Experiment gives unstrained TiGe2 (Fddd) a band gap of 0 eV (metallic, no gap). Calculations on C54 titanium digermanide [No. 70] (sheared by +1.8% between the [010] and [001] axes) with DFT (PBE) yield a calculated energy gap of 0.00 eV.

Calculations on Mn [I-43m] with DFT-LDA yield a net spin moment of 0.29 Bohr magnetons per atom.

With DFT (PBE), we obtain for CdBaOS [No. 160] a ΔHf of -1.44 eV per atom.

With DFT (r2SCAN), we obtain for Nb5ZrN6 [No. 65] (external pressure of 6 GPa) a maximum first-shell N–neighbour separation r_max of 2.314 angstrom and a (V − V0)/V0 of -1.917 %.

In the lab, LaNbO4 (C2/c) shows an optical gap of 4.35 eV (from a fit that allows for excitons, at an unstated temperature, by diffuse reflectance, on a powder). Calculations on LaNbO4 (lanthanum niobate) [No. 65] with HSE06@PBE yield a calculated direct gap Eg,dir of 4.519 eV.

Calculations on In2AgLiSe4 [No. 82] with DFT (PBEsol) yield an elastic constant C13 of 36.34 GPa, an elastic constant C33 of 53.41 GPa and an elastic constant C44 of 19.70 GPa.

With DFT (r2SCAN), we obtain for wurtzite Si0.5Ge0.5 [No. 186] a V/N of 21.4 A^3/atom.

As measured, Bi (phase not stated) has a band gap of 0.8 eV (monolayer, planar honeycomb bonded to SiC(0001), topologically nontrivial gap). Calculations on simple cubic Bi [Pm-3m] with revPBE+D3 yield a calculated energy gap of 0.00 eV.

Calculations on V3AgYO8 [No. 156] with PBE+U yield a V/N of 12.4 A^3/atom.

Calculations on ZrSnBa2O6 [No. 123] with PBEsol+U yield an arithmetic mean of the Voigt and Reuss shear moduli of 96.87 GPa, an isotropic Young's modulus in the Voigt–Reuss–Hill (VRH) scheme of 241.3 GPa, an elastic constant C11 of 301.6 GPa, an elastic constant C12 of 83.08 GPa and an elastic constant C13 of 85.75 GPa.

Calculations on NiCoRu [No. 107] with DFT (PBE) yield a DOS at EF of 1.391 states/eV per atom, an average vF of 3.174 10⁵ m/s, a DOS spin polarization near EF of -2.92 % and a max. atomic spin moment ms of 1.153 Bohr magnetons.

With DFT (PBE), we obtain for MoVGe4 [No. 180] a net spin moment of 0.06 Bohr magnetons per atom.

With DFT (r2SCAN), we obtain for a sheet of WTe2 (-1.5% biaxial strain in its plane) a WF of 4.53 eV.

Calculations on spinel zinc gallate ([111] axis strained by +3%, remaining dimensions unchanged) with DFT (PBEsol) yield a strain energy per atom of 8.368 meV atom⁻¹ and a σ (uniaxial, tension positive) of 9.637 GPa.

With DFT (r2SCAN), we obtain for PtFe3Li3O8 [No. 166] (remark: not the ground state) a ΔHf of -1.64 eV per atom.

With MACE-MPA-0 (machine-learned potential), we obtain for Be2TaVP2 [P-6m2] (remark: doubtful: it relaxed to a cell whose proportions differ from the given one's by over 8%) a ΔHf of -0.33 eV per atom.

Calculations on In2ZnSiO6 [No. 187] with DFT (PBE) yield a ΔHf of -1.63 eV per atom.

Calculations on SnZn2GeO6 [No. 146] (external pressure of 12 GPa) with DFT-LDA yield a calculated energy gap of 1.85 eV.

Measurements on unstrained RbF (Fm-3m) find an electronic permittivity of 1.96. Measurements on unstrained RbF (cubic, Fm-3m) find a refractive index of 1.398 (at 589 nm, 298 K). Calculations on RbF (rubidium fluoride) [No. 225] (-1% [110] uniaxial strain) with DFT-LDA yield a lowest zone-center optical phonon frequency (negative if imaginary) of 172.9 cm⁻¹, a mean clamped-ion dielectric constant of 2.232 and a zero-frequency electronic refractive index (directional average) of 1.494.

Calculations on Mo2S3Se [Pmm2] with PBE+D3(BJ) yield an a-axis length of 3.180 angstrom, a lattice constant b of 12.27 angstrom, a lattice constant c of 5.503 angstrom, a ρ_calc of 5.677 g/cc, an average nearest-neighbor distance ⟨dNN⟩ of 2.419 angstrom and a distance from molybdenum to the closest atom in its first coordination shell of 2.390 angstrom.

With DFT (PBE), we obtain for ordered GaP0.5As0.5 [No. 115] a θD from elastic constants of 370.3 K.

With DFT (PBEsol), we obtain for PdPt2Si [No. 26] a ΔHf of -0.41 eV per atom.

With MS2, we obtain for cubic perovskite strontium cobaltite (spin polarisation off) an E − E(FM start) of 78.10 meV per Co atom.

Calculations on SnHfN2F2 [No. 115] with TPSS yield a calculated energy gap of 1.62 eV.